{"formula": "Al2CV3", "sg": "P4132", "xc": "PBE", "volume per atom [Å³ per atom]": 12.4}
{"formula": "ordered Cd0.5Zn0.5Se0.5S0.5", "sg": "Pmm2", "xc": "MACE-MPA-0 (machine-learned potential)", "volume per atom [Å³ per atom]": 24.8}
{"formula": "strontium titanate", "sg": "P4mm", "case": "pressure: 10 GPa", "xc": "LAK", "volume per atom [Å³ per atom]": 11.7, "experimental value": "SrTiO3 (Pm-3m) at ambient pressure: volume = 11.85 Å³/atom (diffraction)"}
{"formula": "Hf2Ti3N5", "sg": "C2/m", "xc": "r²SCAN", "volume per atom [Å³ per atom]": 10.4}
{"formula": "BLiSe2", "sg": "P3m1", "case": "(0001) biaxial strain, ε = +3%", "xc": "LDA", "volume per atom [Å³ per atom]": 18.0}
{"formula": "Ag2AlGaTe4", "sg": "I-4", "xc": "PBEsol", "volume per atom [Å³ per atom]": 29.9}
{"formula": "AlCTaZr", "sg": "P-3m1", "xc": "PET-OMat-S (machine-learned potential)", "volume per atom [Å³ per atom]": 15.9}
{"formula": "O6PbSr2Ta", "sg": "P4/mmm", "case": "pressure: 5 GPa", "xc": "PBEsol", "volume per atom [Å³ per atom]": 14.5}
{"formula": "CrNb2Se4", "sg": "C2/m", "case": "+2% uniaxial deformation along [100]", "xc": "GFN1-xTB (tight binding)", "volume per atom [Å³ per atom]": 17.3, "experimental value": "unstrained CrNb2Se4 (C2/m): volume = 19.17 Å³/atom (diffraction)"}
{"formula": "TaWCrC", "sg": "P-3m1", "case": "+1.2% uniaxial strain along [0001]", "xc": "LDA", "volume per atom [Å³ per atom]": 12.6}
{"formula": "Ga6Nb4Si3Zn3", "sg": "Pmm2", "xc": "PBEsol", "volume per atom [Å³ per atom]": 14.9}
{"formula": "Sn2NbMo2S10", "sg": "P-3m1", "xc": "rVV10", "volume per atom [Å³ per atom]": 20.8}